Computed values

barium zincate (space group P3$_1$21, #152) by r²SCAN → formation energy -2.26 eV/atom
molybdenum iridium boride (Mo$_2$IrB$_2$) (space group Pnnm, #58) by revTPSS → formation energy -0.47 eV/atom
dolomite (calcium magnesium carbonate) by r2SCAN+rVV10 → formation energy -2.37 eV/atom; vs experiment: formation enthalpy -2326.3 kJ/mol (298.15 K)
Ca12V7MoO32 (space group P1) by r²SCAN → formation energy -3.03 eV/atom
manganese platinum zinc germanide (Mn$_4$Pt$_{10}$ZnGe) (space group P2/m, #10) by r²SCAN → formation energy -0.59 eV/atom
lead manganese tungstate (space group Fm$\bar{3}$m, #225) by r2SCAN+U → formation energy -1.84 eV/atom
potassium lanthanum chromium oxide (KLaCr$_2$O$_8$) (space group P2$_1$/c, #14) by r2SCANh → formation energy -2.34 eV/atom
silver tantalum oxide (Ag$_2$Ta$_4$O$_{11}$) (space group R$\bar{3}$c, #167) by HSE → formation energy -2.46 eV/atom
Mn-Co-Al compound MnCo$_6$Al$_5$ (space group Cmmm, #65) by r²SCAN → formation energy -0.47 eV/atom
barium zirconium vanadium oxide (Ba$_{24}$Zr$_5$VO$_{36}$) (space group P$\bar{1}$, #2) by r²SCAN → formation energy -3.06 eV/atom
CuAu-type In$_{0.5}$Ga$_{0.5}$P by HSEsol → formation energy -0.39 eV/atom
Ti8ON4 (space group P-4m2) by r²SCAN → formation energy -1.70 eV/atom
In$_{32}$As$_{32}$F (space group R3m, #160), spin-restricted by r²SCAN → formation energy -0.19 eV/atom
La5Te4I (space group R-3m) by r²SCAN → formation energy -1.69 eV/atom
magnesium manganese nitride (MgMnN$_2$) (space group R$\bar{3}$m, #166) by r2SCAN+rVV10 → formation energy -0.94 eV/atom
CsSbO$_2$ (space group C2/c, #15) by r²SCAN → formation energy -1.63 eV/atom
tetragonal molybdenum monoboride by GGA-PBEsol → formation energy -0.57 eV/atom; vs experiment: formation enthalpy -104 kJ/mol (at 298 K)
niobium gallium carbide (Nb$_3$GaC) (space group Cmcm, #63) by r²SCAN → formation energy -0.58 eV/atom
Sr-Ag-Ga compound SrAg$_6$Ga$_2$ (space group P4/mmm, #123) by r2SCAN+rVV10 → formation energy -0.17 eV/atom
Mg$_7$Zn$_{16}$GeS$_{24}$ (space group Pm, #6) by r2SCANh → formation energy -1.15 eV/atom
strontium nickel arsenide (SrNi$_4$As$_2$) (space group P4$_2$/mnm, #136) by r²SCAN → formation energy -0.44 eV/atom
lanthanum magnesium aluminum sulfide (La$_3$MgAlS$_7$) (space group P6$_3$, #173) by HSEsol → formation energy -2.11 eV/atom
ordered CoSn$_{0.0625}$Si$_{0.9375}$ (space group Fm$\bar{3}$m, #225) by r²SCAN → formation energy -0.25 eV/atom
Cr(SO$_4$)F (space group C2/c, #15) by r2SCAN+U → formation energy -2.04 eV/atom